Simulation summary

Compound	Space group	Case	Theory	Remark	Result	measured
tetragonal Ga2Te5	I4/m	vanadium-on-Te substitution (3-fold site), 1 out of 20	HISS	-	calculated widest DOS gap near the Fermi level EF 0.671 eV; calculated highest occupied to lowest unoccupied eigenvalue gap 0.671 eV; total spin moment per cell 3 Bohr magnetons; highest spin moment of any atom 2.744 Bohr magnetons	Ga2Te5 (I4/m): smallest direct gap 1.36 eV (film, optical absorption corrected for scattering)
orthorhombic NiHfSc	Pnma	-	DFT-HSE06	-	calculated Eg 0.00 eV	-
CoPd	-	(0001) film, about 8 Å thick ({111} on the underlying cubic axes), with Pt for the outermost Pd	PBEsol+DMFT	-	largest local d moment surviving at long times in the paramagnet 1.286 Bohr magnetons; largest unscreened (instantaneous) d-shell local moment 1.818 Bohr magnetons; quasiparticle mass enhancement 2.805	-
rhombohedral AlRu4Ta2Ti (11-20) surface	R-3m	6.5 Å thick layer	DFT-PBEsol	-	E_vac − EF 4.74 eV	-
MoSi2-type PdTi2	I4/mmm	Rh-on-Pd substitution (RhPd), 1 out of 9	r²SCAN+SOC	-	D(E) averaged from about 0.4 eV below to about 0.4 eV above EF 0.683 states/eV per atom	-
MgY2N	P63/mmc	neutral Y-on-Mg antisite, 32-atom cell	optB88-vdW	-	D(E) averaged from about 0.4 eV below to about 0.4 eV above EF 0.872 states/eV per atom	-
tetragonal InCaN	P4/nmm	-	PET-OMat-S (machine-learned potential)	-	bulk elastic modulus 69 GPa	-
cubic MgLi2Si	F-43m	neutral Mg vacancy defect (VMg), 64-atom supercell, referenced to the pure elements	DFT (LDA)	doubtful: it includes the strain energy of another functional's geometry	ΔEf -0.58 eV	-
PbCdZn2Se4	I-4	-	DFT-HSE06	-	calculated widest DOS gap near the Fermi level EF 1.581 eV; calculated highest occupied to lowest unoccupied eigenvalue gap 1.581 eV	-
FeAsTe	P21/c	(010) surface, 9.1 Å film	N12-SX	-	calculated smallest direct gap 1.148 eV	-
hexagonal CuAu5 (10-10) surface	P-62m	4.2 Å thick layer	DFT-PBEsol	-	surface formation energy 1.33 J m-2	-
ScTa2Al4	I4/mmm	Hf substituting for Sc, 1 in 4	DFT-PBEsol	-	D(E) averaged from about 0.4 eV below to about 0.4 eV above EF 0.445 states/eV per atom	-
orthorhombic Zn2MgSe2Te	Imm2	-	DFT-HSE06	-	lattice parameter a 4.180 Å; unit cell dimension b 12.68 Å; lattice constant c 5.930 Å; mass density 4.655 g/cc; mean nearest-neighbour (NN) spacing 2.519 Å; shortest interatomic distance 2.470 Å	-
orthorhombic AgPt5Ca6 (010) surface	Cmmm	7.3 Å thick layer	PET-OMat-S (machine-learned potential)	-	surface formation energy 0.73 J m-2	-
cubic Os4YLa	F-43m	neutral Y vacancy defect (VY), 48-atom supercell, referenced to the pure elements	MS-B86bl	doubtful: it includes the strain energy of another functional's geometry	ΔEf 4.34 eV	-
orthorhombic TiWO4 (100) surface	P2_12_12	4.6 Å thick layer	HISS	doubtful: this k-mesh is coarse for a metal	E_vac − E_VBM 6.77 eV	-